Calculated properties

DFT (PBEsol) gives YGdN2 [No. 187] (at 10 GPa) a calculated energy band gap of 0.00 eV.
PBE0 predicts that CdSn3O4 [No. 12] has a calculated energy band gap of 2.29 eV.
DFT-LDA gives AlB3N4 [P-6m2] a calculated energy band gap of 2.22 eV.
HSE06 hybrid DFT gives MoWSTe3 [No. 156] (+1.2% biaxial strain in the (0001) plane) (remark: doubtful: the step to a band edge, which was taken from another method's bands, may not hold here) a calculated energy band gap of 0.48 eV.
DFT (PBE) predicts that SnSb [No. 221] (on the lattice of BiSb) has a calculated energy band gap of 0.00 eV. Measurements on unstrained SnSb (alloy, R-3m) find a band gap of 0 eV (metallic, no gap).
PBEsol0 predicts that ordered MgS0.5Se0.5 [No. 156] has a calculated energy band gap of 4.42 eV.
DFT (PBE) predicts that ordered Mg0.5Zn0.5Se [No. 156] (P3m1 order with 25% unlike pairs) has a calculated energy band gap of 1.59 eV.
HSE06@PBE predicts that Al5InN6 [No. 156] has a calculated energy band gap of 2.52 eV.